Computed values

Task: estimate the r2SCAN+rVV10 result for Cs3Ru2I9 (R3m).
Answer: calculated smallest direct band-gap energy Eg,dir 0.50 eV

Q: What does DFT-r2SCAN give for V2InN (P63/mmc)?
A: The shear modulus μ is 62 GPa and the E is 161 GPa.

Q: What does r2SCAN+rVV10 give for FrCaI3 (Pnma)?
A: The calculated smallest direct band-gap energy Eg,dir is 3.95 eV.

Q: What does DFT-PBE give for tetragonal gamma-LiAlO2?
A: The E_form is -2.7 eV/atom.
Experiment gives it a formation enthalpy of -1190 kJ/mol (298 K, Kubaschewski's thermochemical tables).

Task: estimate the r2SCAN+rVV10 result for K2Te2 (P-62m).
Answer: crystallographic density Dx 3.31 g/cm³, energy above the convex hull of competing phases 22 meV/atom and cohesive energy 2.71 eV/atom

Task: estimate the DFT-r2SCAN result for LuIr2B2 (P6222).
Answer: average volume per atom 14 Å^3/atom

Q: What does G0W0 with the Bethe-Salpeter equation (from r2SCAN) give for Rb2SiH6 (Fm-3m)?
A: The G0W0-BSE energy of the first direct exciton is 4.51 eV and the calculated binding energy of the exciton associated with the optical gap is 0.76 eV.

Task: estimate the DFT-PBE result for Ba2YBiO6 (R-3).
Answer: calculated smallest direct band-gap energy Eg,dir 1.96 eV